Computed values

Task: estimate the DFT-r2SCAN result for LaB6 (lanthanum hexaboride) (space group No. 221).
Answer: phonon-limited resistivity at 300 K 7.2 μΩ cm
When LaB6 (Pm-3m) is measured, the resistivity is 15 μΩ cm (CaB6 type).

Task: estimate the DFT-PBEsol result for NbWRhAl (space group No. 99).
Answer: density of states within about 0.2 eV of the Fermi level 0.755 states/eV per atom, mean Fermi velocity 3.010 10⁵ m/s, Drude plasma energy (mean over directions) 4.169 eV, Drude plasma energy (in the basal plane) 4.628 eV, Drude plasma energy (along c) 3.050 eV and resistivity times mean free path, ρλ (mean over directions) 10.79 10⁻¹⁶ Ω m²

Task: estimate the HSE06@PBE result for B1 strontia (-1% biaxial strain in the (111) plane).
Answer: computed band gap 5.00 eV
Experimentally, unstrained SrO (NaCl type, Fm-3m) has a band gap of 6.0 eV (approximate).

Task: estimate the DFT-PBEsol result for zirconium nickel stannide half-Heusler.
Answer: density 7.978 g/cm³, mean distance to the nearest neighbour 2.628 Å and mean distance from Zr to its 4 nearest neighbours 2.628 Å
Measurements on it find a density of 7.81 g/cm³ (MgAgAs type, X-ray density, X-ray powder diffraction).

Task: estimate the rigid-ion Morse (force field) result for Li2CaGeO4 (lithium calcium germanate) (space group No. 121) (+4.5% biaxial strain in the (001) plane, other dimensions held).
Answer: energy relative to the unstrained cell 35.90 meV/atom and mean in-plane stress, positive in tension 9.787 GPa

Task: estimate the DFT-PBE result for Y2AsPO8 (space group I-4m2).
Answer: energy of formation -2.68 eV/atom

Task: estimate the GFN1-xTB (tight binding) result for wurtzite gallium(III) nitride (space group No. 186).
Answer: volume 13.0 Å³/atom
In experiments on it, the volume is 11.52 Å³/atom (diffraction).

Q: What does DFT-r2SCAN give for HfNi2Ga (space group Fm-3m)?
A: The volume is 13.6 Å³/atom.
In experiments on HfNi2Ga (Fm-3m), the volume is 13.81 Å³/atom (diffraction).

Task: estimate the PET-MAD-S 1.6 (machine-learned potential) result for GaAl2BN4 (space group No. 121).
Answer: lowest optical phonon at the zone centre (negative if imaginary) 270.4 cm⁻¹

Task: estimate the HSE06@PBE result for Al3AsSb2 (space group P3m1) (-3% uniaxial strain along [0001]).
Answer: computed band gap 0.98 eV

Task: estimate the DFT (LDA) result for cubic aluminium phosphide.
Answer: volume 20.0 Å³/atom

Task: estimate the DFT (LDA) result for Li4I3Br (space group Pm-3m).
Answer: hole mass (harmonic mean over directions) 0.757 m_e, shear modulus (Hill average) 17.77 GPa, Young's modulus (Hill average) 43.80 GPa, highest zone-centre vibration of the computed cell 228.3 cm⁻¹, Poisson's ratio (Hill average) 0.232 and longitudinal speed of sound in a polycrystal 3.411 km/s